Simulation summary

With DFT-HSE06, we obtain for Ga2(HPO3)3·4H2O (space group P21) a calculated least direct gap of 7.44 eV and a calculated band gap with spin-orbit coupling of 7.44 eV. Calculations on Y3RhPt2In2Ge (space group Amm2) with DFT-r2SCAN yield a states at the Fermi level per eV per atom of its element (Y 4d) of 0.68, a states at the Fermi level per eV per atom of its element (Rh 4d) of 0.51, a states at the Fermi level per eV per atom of its element (Pt 5d) of 0.16, a states at the Fermi level per eV per atom of its element (In 5s) of 0.027, a states at the Fermi level per eV per atom of its element (In 5p) of 0.60 and a states at the Fermi level per eV per atom of its element (Ge 4s) of 0.022. With DFT-r2SCAN, we obtain for V2Ni3Ga (space group Cmmm) a magnetic moment of 0.72 μB/atom. With r2SCAN+U, we obtain for Li2CrTc3O8 (space group R3m) a site moments (Cr) of 2.46 μB and a site moments (Tc) of 0.44 μB. With DFT-r2SCAN, we obtain for Ca3Ag2Si4 (space group C2/m) a permittivity at 633 nm (ε1) of 6.2 and a permittivity at 633 nm (ε2) of 13. Calculations on Sc4Rh7Si6 (space group Im-3m) with DFT-r2SCAN yield a bulk modulus of 173 GPa. Calculations on Pm6WO12 (space group R-3) with DFT-r2SCAN yield a nearest neighbours (W–O) of 1.95 Å and a nearest neighbours (Pm–O) of 2.27 Å. With DFT-r2SCAN, we obtain for Sr2La2MgRu3O12 (space group P21/c) a mean Bader charge (Sr) of 1.63 e, a mean Bader charge (La) of 2.14 e, a mean Bader charge (Mg) of 1.75 e, a mean Bader charge (Ru) of 1.82 e and a mean Bader charge (O) of -1.23 e. With DFT-r2SCAN, we obtain for La4Au5Zn3 (space group Pm) a plasma frequency of 3.02 eV, a rms Fermi velocity of 3.57 ×10⁵ m/s, a resistivity times mean free path of 22.0 ×10⁻¹⁶ Ω m², a lowest plasma frequency of 2.59 eV, a highest plasma frequency of 3.35 eV and a resistivity times mean free path along best axis of 19.8 ×10⁻¹⁶ Ω m². With r2SCAN+U, we obtain for Li3Fe2(PO4)3 (space group P21/c) a volume of 11.3 Å³/atom. Experimentally, Li3Fe2(PO4)3 (R-3) has a volume of 11.19 Å³/atom (diffraction). With r2SCAN+rVV10, we obtain for BaSn2Sb2 (space group I4/mmm) a mean Bader basin volume (Ba) of 29.7 Å³, a mean Bader basin volume (Sn) of 29.1 Å³ and a mean Bader basin volume (Sb) of 38.0 Å³. Calculations on LaAg4Au (space group F-43m) with DFT-r2SCAN yield a permittivity at 633 nm (ε1) of -7.2 and a permittivity at 633 nm (ε2) of 15.